Simulation summary

formula & symmetry & case & method & remark & result & experimental value \\
\hline
C$_4$H$_{12}$Cl$_2$PtS$_2$ & P2$_1$/c & - & HSE06+D3 & - & theoretical smallest direct gap 4.051 eV & - \\
ordered W$_{0.75}$Mo$_{0.25}$O$_3$ & Pmmm & (010)-plane biaxial strain: +0.8% & vdW-DF & - & theoretical smallest direct gap 0.294 eV & - \\
Sb$_2$O$_3$ & P2$_1$/m & external pressure of 2 GPa & r2SCAN+D4 & - & theoretical smallest direct gap 3.126 eV & Sb2O3 (orthorhombic, Pccn) at ambient pressure: optical gap = 3.3 eV \\
SbIn$_3$S$_4$Te$_2$ & Cm & - & M08-HX & - & theoretical smallest direct gap 4.509 eV & - \\
tetragonal YNbO$_4$ & - & - & mTASK & - & theoretical smallest direct gap 5.299 eV & YNbO4 (monoclinic fergusonite, C2/c): band gap = 4.55 eV (powder, UV-vis diffuse reflectance) \\
Cs$_3$Cu$_2$I & P4/mmm & in the unit cell of Cs$_3$Au$_2$I & WC & - & theoretical smallest direct gap 1.236 eV & - \\
Na5PO4Te & P4/nmm & on the lattice of Ag5PO4Te & BEEF-vdW & - & theoretical smallest direct gap 3.323 eV & - \\
K$_2$SnAs$_2$ & Ibam & uniaxially strained by +1.6% along [010], zero transverse strain & r²SCAN & - & theoretical smallest direct gap 1.391 eV & - \\
ordered HgS$_{0.25}$Te$_{0.75}$ & P-43m & (001)-plane biaxial strain: -1.5% & SOGGA11-X & - & theoretical smallest direct gap 1.303 eV & - \\
zircon ScVO$_4$ & - & (001)-plane biaxial strain: +3% & HSE06 & - & theoretical smallest direct gap 4.321 eV; energy relative to the unstrained cell 15.56 meV/atom; mean in-plane stress, positive in tension 6.815 GPa & unstrained ScVO4 (I41/amd): optical gap = 3.49 eV (77 K, lowest band of the luminescence excitation spectrum) \\
C$_2$H$_5$N$_7$O$_4$ & P2$_1$/c & - & DD-PBE0 & - & theoretical smallest direct gap 4.701 eV & - \\
Pb$_4$Sn$_3$Te$_7$ & R3m & - & HSE06 & - & theoretical smallest direct gap 0.757 eV & - \\
SrBF$_5$ & Pmn2$_1$ & - & PBEsol & - & theoretical smallest direct gap 7.783 eV & - \\
YCu2BiO2Se2 & Cmm2 & at 10 GPa & PBEsol & - & theoretical smallest direct gap 1.562 eV & - \\
Mg4Sn3S7 & Imm2 & at 0.5 GPa & r2SCANh & - & theoretical smallest direct gap 1.207 eV & - \\
Ge$_2$MgSSe$_2$ & P-3m1 & - & r²SCAN & - & theoretical smallest direct gap 0.695 eV & - \\
K4Cd4As2BiSb & I4mm & -2.4% biaxial strain in the (110) plane & HSEsol & - & theoretical smallest direct gap 0.473 eV & - \\
ordered Sr$_{0.5}$Ca$_{0.5}$F$_2$ & P4/mmm & (001) biaxial strain, ε$_∥$ = -3%, ε$_⊥$ = 0 & HSE06 & - & theoretical smallest direct gap 9.381 eV; hole mass (harmonic mean over directions) 1.995 m_e; energy relative to the unstrained cell 16.37 meV/atom; mean in-plane stress, positive in tension -6.237 GPa & - \\
SO2 & Aea2 & +2% uniaxial strain along [010] & B1WC & - & theoretical smallest direct gap 4.994 eV & - \\
ordered Mg$_{0.6}$Hg$_{0.4}$Se & I-4m2 & - & HSEsol & - & theoretical smallest direct gap 1.324 eV & - \\
C$_{10}$H$_6$Cl$_2$N$_2$S$_2$ & P-1 & external pressure of 3 GPa & LDA & - & theoretical smallest direct gap 2.298 eV & - \\
Ru$_3$Ge & Fm-3m & in the unit cell of Co$_3$Ge & HSE06 & doubtful & theoretical smallest direct gap 1.049 eV & - \\
Rb$_2$GeClBr$_5$ & I4mm & (001) biaxial strain, ε$_∥$ = +2.4%, ε$_⊥$ = 0 & LDA & - & theoretical smallest direct gap 0.985 eV & - \\
La3Ga5SnO14 & P321 & -3% biaxial strain in the (0001) plane & r2SCANh & - & theoretical smallest direct gap 5.148 eV & unstrained La3Ga5SnO14 (langasite family, P321): band gap = 4.6 eV \\
C$_2$N$_2$Te & Cmce & external pressure of 3 GPa & HSE06+D3 & - & theoretical smallest direct gap 3.986 eV; hole mass (harmonic mean over directions) 0.970 m_e & - \\
ordered Mg$_{0.25}$Zn$_{0.75}$S$_{0.5}$Se$_{0.5}$ & Fmm2 & - & revPBE0 & - & theoretical smallest direct gap 3.689 eV & - \\
Sc$_2$Se$_3$ & Fddd & (001)-plane biaxial strain: -2% & HSE06 & - & theoretical smallest direct gap 1.277 eV; energy relative to the unstrained cell 6.753 meV/atom; mean in-plane stress, positive in tension -2.378 GPa & unstrained Sc2Se3 (Fddd): band gap = 2.13 eV \\
4H-GeC & P6$_3$mc & under uniaxial strain of -1.5% in the [0001] direction & LMBJ & - & theoretical smallest direct gap 3.701 eV & - \\
AgF$_2$H & R-3m & external pressure of 8 GPa & HSE06 & - & theoretical smallest direct gap 3.807 eV & - \\
CdMgTiSe$_4$ & I-4 & - & PBEsol & - & theoretical smallest direct gap 1.535 eV & - \\
BiSeCl & P2$_1$/m & - & MVS & - & theoretical smallest direct gap 2.260 eV & - \\
Pb$_3$P$_2$Se$_6$ & P-3 & uniaxially strained by +2% along [1-100], zero transverse strain & SCAN0 & - & theoretical smallest direct gap 2.648 eV & - \\